Calculated properties

PBE+D3 predicts that xenotime YbPO4 has a lattice constant a of 6.866 Å and a lattice constant c of 6.027 Å. Experiment gives YbPO4 (I41/amd) a = 6.809, c = 5.964 Å (diffraction).